We ran r2SCAN+U on Tl4PuO5 [I4/m] and found that its average QTAIM atomic volume of Tl is 27.3 Å³, its average QTAIM atomic volume of Pu is 13.7 Å³ and its average QTAIM atomic volume of O is 13.9 Å³.

We ran r2SCAN on Ta2VMn [P4/mmm] and found that its average volume per atom is 14.9 Å3/atom.

We ran r2SCAN on Au4AlGe [C2/c] and found that its average volume per atom is 18.0 Å3/atom.

When FeP3O9 [Cc] is calculated with HSE06, the calculated minimum direct band gap is 4.27 eV.

We ran r2SCAN on Ba2Rh2Ir3B4 [Fmmm] and found that its B 2p electron count per atom (filled states) is 2.5 and its band center ε_2p − E_F of occupied B states is -3.80 eV.

We ran r2SCAN on MgPdAgIn [F-43m] (remark: metallic, and in good metals electrons carry most of the heat) and found that its electron thermal conductivity k_e at room temperature (WF law) is 120 W/mK, its bulk-to-shear modulus ratio is 3.10, its longitudinal speed of sound is 4.17 km/s, its speed of sound (transverse waves) is 1.98 km/s, its average sound velocity is 2.23 km/s, its T_D is 255 K and its lower limit of lattice thermal conductivity is 0.67 W/mK.

We ran HSE06 on CH5N3 [P212121] and found that its calculated electronic band gap is 5.93 eV.

We ran HSE06 on In3UI2Cl6 [C2/m] and found that its calculated minimum direct band gap is 0.63 eV.

We ran r2SCAN+rVV10 on RaTl2Po2 [R-3m] and found that its effective mass of conduction electrons within the a–b plane is 0.26 m_0 and its electron effective mass along c is 0.71 m_0.

We ran r2SCAN on Ni2IrZn4 [I4/mmm] and found that its average volume per atom is 13.8 Å3/atom.

We ran r2SCAN on Y2Ni4InSi3 [P-4m2] and found that its unscreened intraband plasma energy is 4.64 eV, its lowest bare plasma energy over all polarisations is 3.82 eV, its lowest plasmon frequency is 16.19 eV, its plasmonic quality factor −ε_1/ε_2 at 633 nm is 0.04, its solar absorptance of an opaque sample is 41 % and its visible transmittance T_vis at a film thickness of 10 nm is 36 %.

We ran r2SCAN+rVV10 on NaAcI4 [C2/m] and found that its V_zz at the Na nucleus is 0.33 ×10²¹ V/m², its EFG asymmetry (Na) is 0.64, its absolute value of the nuclear quadrupole coupling constant of sodium is 0.832 MHz, its highest zero-field quadrupole resonance frequency of the Na nuclei is 0.443 MHz, its V_zz at the Ac nucleus is -16.0 ×10²¹ V/m² and its EFG asymmetry (Ac) is 0.36.

When La5In2Si2 [Cmce] is calculated with r2SCAN, the La 5d partial density of states at the Fermi level per eV per La atom is 1.07, the La 4f partial density of states at the Fermi level per eV per La atom is 0.10, the In 5s partial density of states at the Fermi level per eV per In atom is 0.037, the In 5p partial density of states at the Fermi level per eV per In atom is 0.71 and the Si 3p partial density of states at the Fermi level per eV per Si atom is 0.17.

When BaTaO2N [P4mm] is calculated with r2SCAN, the average volume per atom is 14.3 Å3/atom.

When AgVICl6 [P1] is calculated with r2SCAN+rVV10, the average Ag Bader charge is 0.59 e, the average V Bader charge is 1.85 e, the average I Bader charge is 0.44 e and the average Cl Bader charge is -0.48 e.

We ran r2SCAN shifted to the HSE06 gap on Cu2HfSeS2 [C2/m] and found that its refractive index at 589 nm in a direction 40° from the a axis is 3.26, its b-axis refractive index at 589 nm is 3.35 and its refractive index at 47° from [001] at a wavelength of 589 nm is 3.55.

When Ta6NiGa2 [P-62m] is calculated with r2SCAN, the imaginary dielectric function ε_2 (interband only) at 0.5 eV is 55, the imaginary dielectric function ε_2 (interband only) at 0.75 eV is 30, the imaginary dielectric function ε_2 (interband only) at 1 eV is 40, the imaginary dielectric function ε_2 (interband only) at 1.25 eV is 36, the imaginary dielectric function ε_2 (interband only) at 1.5 eV is 31 and the imaginary dielectric function ε_2 (interband only) at 2 eV is 23.

We ran r2SCAN on Ag3MnCl7 [Cm] and found that its ⟨μ_spin(Mn)⟩ including induced moments is 3.07 Bohr magnetons.

We ran r2SCAN on La2Ni3CuGa4 [P-4m2] and found that its Cu 3d electron count per atom (filled states) is 9.7, its band center ε_3d − E_F of occupied Cu states is -3.38 eV, its Ga 4s electron count per atom (filled states) is 1.2, its band center ε_4s − E_F of occupied Ga states is -6.51 eV, its Ga 4p electron count per atom (filled states) is 2.3 and its band center ε_4p − E_F of occupied Ga states is -2.68 eV.

We ran r2SCAN+rVV10 on Ag4AuTe5 [I4/m] and found that its average QTAIM atomic volume of Ag is 19.5 Å³, its average QTAIM atomic volume of Au is 21.7 Å³ and its average QTAIM atomic volume of Te is 28.6 Å³.

We ran HSE06 on CoSb2O6 [P-31m] and found that its calculated electronic band gap is 3.16 eV. In experiments on CoSb2O6 (P42/mnm), the optical gap is 1.82 eV (powder, UV-visible spectroscopy).

When CaUF6 [Fm-3m] is calculated with r2SCAN+U, the U 6d electron count per atom (filled states) is 1.1, the uranium 6d band centre (filled states only, valence band top at zero) is -5.58 eV, the U 5f electron count per atom (filled states) is 2.6, the uranium 5f band centre (filled states only, valence band top at zero) is -1.27 eV, the F 2p electron count per atom (filled states) is 5.5 and the fluorine 2p band centre (filled states only, valence band top at zero) is -4.90 eV.

When MnRhGe [Ima2] is calculated with r2SCAN, the unscreened plasma frequency is 2.58 eV, the r.m.s. Fermi speed is 3.16 ×10⁵ m/s, the interconnect figure of merit ρλ is 26.8 ×10⁻¹⁶ Ω m², the smallest principal plasma frequency is 2.09 eV, the ħω_p (max) is 3.22 eV and the figure of merit ρλ along the optimal transport axis is 16.6 ×10⁻¹⁶ Ω m².

When Hf2CuGe4 [Cmcm] is calculated with r2SCAN, the DOS at E_F is 0.26 per eV per atom.

When MgZnSn2As4 [I-4] is calculated with r2SCAN+rVV10, the average QTAIM atomic volume of Mg is 7.1 Å³, the average QTAIM atomic volume of Zn is 16.3 Å³, the average QTAIM atomic volume of Sn is 24.8 Å³ and the average QTAIM atomic volume of As is 34.0 Å³.

We ran r2SCAN on Li6TeS2 [I4/mmm] and found that its distance between the nearest lithium and sulfur atoms is 2.52 Å and its distance between the nearest lithium and tellurium atoms is 2.71 Å.

We ran r2SCAN on Mg2Ga5Al2 [P-1] and found that its elastic stiffness C11 is 82.8 GPa, its elastic stiffness C12 is 36.0 GPa, its elastic stiffness C13 is 40.7 GPa, its elastic stiffness C22 is 96.5 GPa, its elastic stiffness C23 is 34.5 GPa and its elastic stiffness C33 is 108 GPa.

We ran r2SCAN on CsCuF6 [R-3m] and found that its E_hull is 25 meV/atom, its cohesive energy (E_coh) is 2.88 eV atom⁻¹ and its mass per unit volume is 3.76 g/cm^3.

We ran r2SCAN on HfPt4Zn2In [P4/mmm] and found that its density of states at the Fermi energy including spin-orbit interaction is 0.26 per eV per atom.

When W3NiIr4 [I4/mmm] is calculated with r2SCAN, the ε_1 at 633 nm is 6.1 and the imaginary relative permittivity (2nk) at 633 nm is 38.

When K4Mn2O7 [C2/m] is calculated with HSE06, the maximum absolute local magnetic moment on Mn (atomic-sphere integration) is 1.50 Bohr magnetons.

We ran r2SCAN on TiMo [Cmmm] and found that its maximum ρλ over the transport axes is 13.5 ×10⁻¹⁶ Ω m² and its spin polarisation of the current is 21 %.